monoclinic Ba₂Mn₆O₁₃ (space group C2/m) was studied in PBE+U, where its computed band gap on the k-point mesh, which may exceed the true gap (0 if below 0.1 eV) equals 0.00 eV.
Within HSE06, hexagonal La₂TiN₂S₂ (space group P-6m2) (keeping the La₂ZrN₂S₂ lattice) is found to have a computed lowest direct band-gap energy E_dir of 0.604 eV.
Within PBE, SrAl2HfO6 (space group P4/mmm) (at 6 GPa) is found to have a computed band gap Eg of 2.2 eV.
BaSrZr2O6 (space group P4/mmm) (-1.5% biaxial strain in the (001) plane) was studied in HSE06@PBE, where its computed band gap Eg equals 5.1 eV.
Within PBEsol, tetragonal Pb₂SnNbO₆ (space group P4/mmm) is found to have a formation enthalpy of -1.7 eV per atom.
monoclinic SiSI₂ (space group C2/m) (keeping the SiSeI₂ lattice) was studied in rev-vdW-DF2, where its mean nearest-neighbour distance equals 2.431 Å and its mean distance between the S site and its first-shell neighbors equals 2.073 Å.
orthorhombic Ni₄InGaZn₂ (space group Pmmm) was studied in PBEsol, where its formation enthalpy equals -0.3 eV per atom.
cubic dimagnesium silicide (Mg₂Si) (space group Fm-3m) was studied in CHGNet 0.3.0 (machine-learned potential), where its V/N equals 21 Å3/atom. Experiment gives it a volume of 21.34 Å³/atom (diffraction).
Within r²SCAN, a two-dimensional (2D) nanosheet of iron(III) oxychloride (FeOCl) is found to have an electron affinity of 6.4 eV.
cubic MoCd₆ (space group Fm-3m) was studied in PBEsol, where its highest spin moment of any atom equals 0.124 μB.
Within MACE-MPA-0 (machine-learned potential), tetragonal ZrNbO₄ (space group P-4m2) is found to have a C11 of 314.8 GPa, a C12 of 225.0 GPa, a C13 of 83.53 GPa, a C33 of 280.6 GPa and a C44 of -35.78 GPa.
Within PBEsol, trigonal CsBMo₂O₈ (space group P-3m1) (remark: doubtful) is found to have a hole eff. mass (directional harmonic avg.) of 2.193 mₑ.
rhombohedral V₂CO (space group R-3m) (external pressure of 6 GPa) was studied in LDA, where its computed band gap Eg equals 0.0 eV.
Within PBEsol, cubic Laves phase LuAl₂ (space group Fd-3m) (keeping the ScAl₂ lattice) is found to have an electronic density of states near the Fermi level (within about 0.2 eV) of 0.617 states/eV per atom.
triclinic Li₂H₆SeSO₁₀ (space group P1) was studied in PBEsol (remark: doubtful), where its hole eff. mass (directional harmonic avg.) equals 4.207 mₑ.
monoclinic CoPd₃Ni₂ (space group C2/m) was studied in LDA, where its electronic density of states near the Fermi level (within about 0.2 eV) equals 1.321 states/eV per atom, its DOS spin polarization near EF equals -70.58 % and its highest spin moment of any atom equals 1.864 μB.
Within PBE, trigonal Ge₂V₃C₃Sn₂ (space group P3m1) (keeping the Ge₂Si₃C₃Sn₂ lattice) is found to have a mean nearest-neighbour distance of 2.138 Å and a mean distance between the V site and its first-shell neighbors of 2.061 Å.
Within PBE, LiBeP (space group P4/nmm) (+1.5% biaxial strain in the (001) plane) is found to have a static relative permittivity of 16.
quartz (silicon(IV) oxide) (space group P3₁21) (under biaxial strain of -2% in the (0001) plane) was studied in PBE+D3(BJ), where its V/N equals 12 Å3/atom. As measured, unstrained SiO2 (P3221) has a volume of 12.54 Å³/atom (diffraction).
A sheet of Sb2Se3 was studied in PBE+SOC, where its ionization energy equals 5.5 eV.
monoclinic ordered PdGe₀.₂₅Si₀.₇₅ (space group P2₁/m) was studied in PBE, where its V/N equals 16 Å3/atom.
Within TPSS, monoclinic Ru₂Rh (space group C2/c) is found to have a computed band gap Eg of 0.0 eV.
tetragonal RbGaF₄ (space group I-4m2) was studied in LDA, where its lowest zone-center optical phonon frequency (negative if imaginary) equals -39.54 cm⁻¹.
Within PBEsol, cubic aluminium antimonide (AlSb) (space group Pa-3) (remark: doubtful: the gap is so narrow that the bands may be crossed or inverted) is found to have a computed band gap Eg of 0.0 eV. In experiments on AlSb (F-43m), the band gap is 1.65 eV (indirect).